First-principles data

Calculations on YLu2TaO7 (Cmcm) with HSE06 yield a longest distance from Y to its first shell of neighbours of 2.592 Å.
Calculations on AgSO4 (No. 82) with PBEsol yield a volume of 14 Å³ per atom.
With HSE06, we obtain for YSO (No. 1) a calculated band gap of 3.0 eV.
With rev-vdW-DF2, we obtain for VPt3Se6Te2 (P3m1) (-2% uniaxial strain along [11-20]) (remark: doubtful: the cells may differ in a second way, such as a distortion that only some of them made, so their differences needn't come from the stated change) a density of states within about 0.4 eV of the Fermi level of 0.472 states/eV per atom.
Calculations on FeNi6 (R-3m) with EAM (force field) yield an elastic constant C44 of 64.82 GPa, a Poisson's ratio (Hill average) of 0.305, a longitudinal speed of sound in a polycrystal of 5.529 km/s, a transverse speed of sound in a polycrystal of 2.928 km/s and an elastic Debye temperature of 438.2 K.
With MACE-MPA-0 (machine-learned potential), we obtain for RuNb3C2N2 (No. 156) a formation energy of -0.3 eV per atom.
Calculations on CsInSe2 (No. 15) with HSE06 yield a calculated band gap of 3.0 eV. In experiments on CsInSe2 (phase not stated), the band gap is 2.81 eV.
With r2SCAN, we obtain for Co2Cu5Ni5 (No. 12) (biaxially strained by -0.75% in the (001) plane) a longest distance from Cu to its first shell of neighbours of 2.577 Å and a strain normal to the (001) plane of 0.960 %.
With PET-OMat-S (machine-learned potential), we obtain for VRuFeIn (No. 216) (in the TaRuFeIn lattice) a bulk modulus of 133 GPa.
With LDA, we obtain for NaAlS2 (No. 164) a lowest optical phonon at the zone centre (negative if imaginary) of 139.4 cm⁻¹, a mean electronic relative permittivity of 5.415, a long-wavelength refractive index (mean over directions) of 2.327 and a birefringence (extraordinary less ordinary index) of -0.236.
With r2SCAN, we obtain for BaCu2O2 (No. 141) (uniaxial ε_[100] = +2%, ε⊥ = 0) a hole mass (harmonic mean over directions) of 0.993 m_e, an energy relative to the unstrained cell of 1.743 meV/atom and a uniaxial stress, positive in tension of 1.964 GPa.
With PBEsol, we obtain for Ti3Pt2NiSi3 (No. 156) an elastic Debye temperature of 418.9 K.
Calculations on Ta3CoPd2Ge3 (No. 38) with MACE-MPA-0 (machine-learned potential) yield a shear modulus (Hill average) of 72.88 GPa, a Young's modulus (Hill average) of 193.8 GPa, a Poisson's ratio (Hill average) of 0.330, a longitudinal speed of sound in a polycrystal of 4.800 km/s, a transverse speed of sound in a polycrystal of 2.420 km/s and an elastic Debye temperature of 325.4 K.
Calculations on Ti2NbCu6Al3 (No. 123) with HSE06 yield a magnetic moment of 0.2 μB per atom.
Calculations on GeSiC2 (No. 160) (under an applied pressure of 4.5 GPa) with GFN1-xTB (tight binding) yield a density of states within about 0.2 eV of the Fermi level of 0.197 states/eV per atom.
Calculations on TiSTe (No. 39) with HSE06 yield a calculated band gap of 0.0 eV.
With r²SCAN+D3(BJ)-ATM, we obtain for Pt2CuAl (No. 65) a formation energy of -0.7 eV per atom.
With SOGGA, we obtain for Sr4SbAsBr2 (No. 119) an elastic constant C33 of 43.66 GPa, an elastic constant C44 of 13.06 GPa, a Poisson's ratio (Hill average) of 0.238, a longitudinal speed of sound in a polycrystal of 3.517 km/s, a transverse speed of sound in a polycrystal of 2.062 km/s and an elastic Debye temperature of 212.3 K.
With MACE-MPA-0 (machine-learned potential), we obtain for UCo6Ge6 (No. 191) (+1.6% strain applied along the [11-20] axis) an energy relative to the unstrained cell of 2.066 meV/atom and a uniaxial stress, positive in tension of 3.046 GPa.
Calculations on Sc5Bi4Se (No. 71) with PET-MAD-S 1.6 (machine-learned potential) yield a volume of 26 Å³ per atom.
With LDA, we obtain for Ti5Co3 (No. 123) (under an applied pressure of 3 GPa) a density of states within about 0.2 eV of the Fermi level of 1.001 states/eV per atom.
With PBEsol, we obtain for In4Ga2P5As (No. 156) (+1.5% strain applied along the [1-100] axis) a volume of 24 Å³ per atom.
With PBEsol, we obtain for LiAg2NbSe4 (No. 111) an electron effective mass of 1.10 electron masses.
Calculations on NaAg2AlCl6 (No. 146) with PBEsol yield a bulk modulus of 35 GPa.
With DSH, we obtain for Li2HgGeS2Se2 (No. 42) a calculated band gap of 2.6 eV.
Calculations on Ca4Hf3O10 (I4/mmm) with PBEsol yield a calculated smallest direct gap of 3.781 eV.
Calculations on CS2 (No. 64) (under an applied pressure of 1.5 GPa) with HSE06+D3 yield a calculated band gap of 3.7 eV.
Calculations on C20H10N4O2 (No. 2) (under an applied pressure of 2 GPa) with r²SCAN+D3(BJ) yield an electron effective mass of 1.55 electron masses.
With SevenNet-l3i5 (machine-learned potential), we obtain for Ti5Co4Pt (No. 123) a bulk modulus of 155 GPa.
Calculations on AgIn3As2Te2 (No. 115) (sheared by +2.25% between the [001] and [100] axes) with PET-OMat-S (machine-learned potential) yield an energy relative to the unstrained cell of 1.219 meV/atom and a shear stress of 0.533 GPa.
With r²SCAN+D3(BJ)-ATM, we obtain for C7H4BrNO (No. 4) a volume of 12 Å³ per atom. Experiment gives it a volume of 11.71 Å³/atom (100 K, diffraction).
With PBEsol, we obtain for AgIn5 (Cmmm) (+1.6% biaxial strain in the (100) plane) a density of states within about 0.2 eV of the Fermi level of 0.427 states/eV per atom, an energy relative to the unstrained cell of 2.314 meV/atom and a mean in-plane stress, positive in tension of 0.871 GPa.